First-principles data

[SevenNet-0 (machine-learned potential)] Rh-Sn compound RhSn2 (Fm-3m, no. 225) (remark: without LO-TO splitting): highest Γ-point phonon frequency = 116 cm^-1
[GGA-PBEsol] Sr-Ca-Pt-Zn compound SrCaPt3Zn (R3m, no. 160), uniaxial [1-100] strain of -1.5% (remark: without LO-TO splitting): highest Γ-point phonon frequency = 229 cm^-1
[MACE-MPA-0 (machine-learned potential)] Ti-Rh-Cu-Ga compound TiRhCuGa (F-43m, no. 216), fixed TiRhCuSn cell (remark: without LO-TO splitting): highest Γ-point phonon frequency = 152 cm^-1
[r²SCAN] La-Sc-Ni-Sn compound LaScNi2Sn2 (P-3m1, no. 164), at 1 gigapascals (remark: without LO-TO splitting): highest Γ-point phonon frequency = 232 cm^-1
[r²SCAN] Ti-V-Cr compound TiVCr4 (F-43m, no. 216), fixed TiTaCr4 cell (remark: without LO-TO splitting): highest Γ-point phonon frequency = 405 cm^-1
[GGA-PBEsol] Ga3P2Sb (Imm2, no. 44) (remark: without LO-TO splitting): highest Γ-point phonon frequency = 362 cm^-1; vs experimental value: Ga3P2Sb (alloy, F-43m): highest zone-centre phonon = 335 cm⁻¹ (film, Raman scattering)
[HISS] B2 RuSi, strained +1.12% in shear between [110] and [001] (remark: without LO-TO splitting): highest Γ-point phonon frequency = 249 cm^-1
[HSE] MgAuZn2Se4 (magnesium gold zinc selenide) (I-42m, no. 121), -1.2% (001) biaxial strain (remark: without LO-TO splitting): highest Γ-point phonon frequency = 285 cm^-1
[r²SCAN] CuNb2CS2 (P3m1, no. 156) (remark: without LO-TO splitting): highest Γ-point phonon frequency = 614 cm^-1
[MEAM (force field)] L12 Fe3Pt (Pm-3m), +1.2% biaxial strain in the (110) plane (remark: without LO-TO splitting): highest Γ-point phonon frequency = 227 cm^-1
[HSE] CdLaYAl (F-43m) (remark: without LO-TO splitting): highest Γ-point phonon frequency = 201 cm^-1
[HISS] W-Rh compound WRh (Pmma, no. 51) (remark: without LO-TO splitting): highest Γ-point phonon frequency = 226 cm^-1
[HSE] MgCd3SSe3 (R3m), +1% biaxial strain in the (0001) plane (remark: without LO-TO splitting): highest Γ-point phonon frequency = 303 cm^-1
[r²SCAN] Sr2Cd4AlInSi2 (C2), on the lattice of Sr2Zn4AlInSi2 (remark: without LO-TO splitting): highest Γ-point phonon frequency = 410 cm^-1
[r²SCAN] ordered Ga0.4Al0.6P (I-4m2, no. 119) (remark: without LO-TO splitting): highest Γ-point phonon frequency = 483 cm^-1
[GFN1-xTB (tight binding)] Sn4SiGe3 (Cm), +0.5% uniaxial strain along [001] (remark: without LO-TO splitting): highest Γ-point phonon frequency = 371 cm^-1